First-principles data

When AgAlI4 (I-4) is calculated with r²SCAN+rVV10, the formation energy per atom is -0.6 eV/atom. When tetragonal PdAu2Hg (#123) is calculated with DFT (r2SCAN), the room-temperature resistivity is 6 micro-ohm cm. When tetragonal AuPH2 (#122) is calculated with r²SCAN+rVV10, the formation energy per atom is 0.0 eV/atom. When tetragonal Zn2SnGeAs4 (#82) is calculated with r²SCAN with spin-orbit coupling, the signed inversion gap at the r2SCAN level (positive if normal, negative if inverted) is 0.37 eV. When rhombohedral Li5OsIrSi3 (#160) is calculated with DFT (r2SCAN), the average volume per atom is 15 Å^3/atom. When NbReO6 (R3) is calculated with r²SCAN+rVV10, the calculated band gap is 2.3 eV. When cubic SrGe3 (#221) is calculated with r²SCAN, from the optical spectrum, the ħω_p (Drude) is 4.83 eV. When ZrCuSi (P63/mmc) is calculated with DFT-PBEsol, the formation energy per atom is -0.7 eV/atom. We ran DFT-PBEsol on tetragonal TaPdPt2 (#139) and found that its mean linear thermal expansion coefficient at 300 K (full QHA, PBEsol) is 8.2 ppm/K, its proportion of the expansion from γ > 0 modes offset by γ < 0 modes at 300 K in PBEsol is 0.0 % and its mean linear CTE mismatch vs 8 × 10⁻⁶/K (300–1000 K, PBEsol) is 0.0 ppm/K. When trigonal Pb3Zr2TiO9 (#156) is calculated with r²SCAN's bands fitted to HSE06's (with spin-orbit coupling), the band gap used in the calculation (HSE06 with spin-orbit coupling) is 3.76 eV. Measurements on LiSn (P2/m) find a volume of 20.53 Å³/atom (diffraction). We ran DFT (r2SCAN) on tetragonal LiSn (#141) and found that its average volume per atom is 21 Å^3/atom. We ran DFT (r2SCAN) on monoclinic YTiNbO6 (#14) and found that its average volume per atom is 12 Å^3/atom. We ran r²SCAN+D4 on alpha-molybdenum ditelluride and found that its electron effective mass for density of states calculations is 1.97 m0, its closest approach in energy of the next band to the lowest conduction band in the vicinity of the CBM is 0.40 eV, its smallest principal value of the conduction-band effective mass tensor is 0.58 m0, its electron effective mass in the heaviest direction is 0.59 m0, its interband spacing to the next-higher band at the electron band edge is 0.66 eV and its hole DOS mass is 1.48 m0. In the lab, CdTe (F-43m) shows a volume of 34.01 Å³/atom (diffraction). We ran DFT (r2SCAN) on zinc-blende cadmium telluride and found that its average volume per atom is 35 Å^3/atom. When hexagonal Sc5Al3 (#193) is calculated with DFT (r2SCAN), the spin polarization of the current (negative for minority spin) is 0.0 %, the minimum plasma frequency over all directions is 1.82 eV, the max. eigenvalue of the ω_p tensor is 2.25 eV, the ρλ product is 21.5 10⁻¹⁶ Ω m², the resistivity–mean free path product along the most favorable axis is 16.4 10⁻¹⁶ Ω m² and the ρλ along the worst axis is 25.6 10⁻¹⁶ Ω m². When orthorhombic LaIn2I5 (#38) is calculated with r²SCAN+rVV10, the ρ is 5.27 g cm⁻³, the energy relative to competing phases is 39 meV atom⁻¹ and the E_coh is 3.21 eV/atom.